First-principles data

formula	space group	case	theory	theoretical band gap [eV]	observed
zinc-blende cadmium(II) oxide(110) slab	-	slab thickness = 10.9 Å	HSE06	1.50	bulk CdO (Fm-3m): optical gap 2.5 eV
monoclinic In6Te3Se2S	Cm	-	PBE+D3(BJ)	0.56	-
MgZn3O4	Amm2	-	WC	1.15	MgZn3O4 (alloy, P63mc): band gap 3.83 eV (film, optical absorption)
orthorhombic SnWTe4(110) slab	Imma	slab thickness = 5.6 Å	GGA-PBEsol	0.00	-
beta-iron tetraphosphide	-	-	LDA	0.77	FeP4 (monoclinic, P21/c): band gap 0.32 eV (300 K, thermal gap, twice the resistivity activation energy, resistivity vs temperature)
Ru2Al3	I4/mmm	(001) surface, 21.4 Å film	LDA	0.00	-
orthorhombic CrTi2N3(010) slab	Immm	slab thickness = 8.3 Å	GGA-PBEsol	0.00	-
Sr2HfZrO6	I4/m	-	HSE06@PBE	5.65	-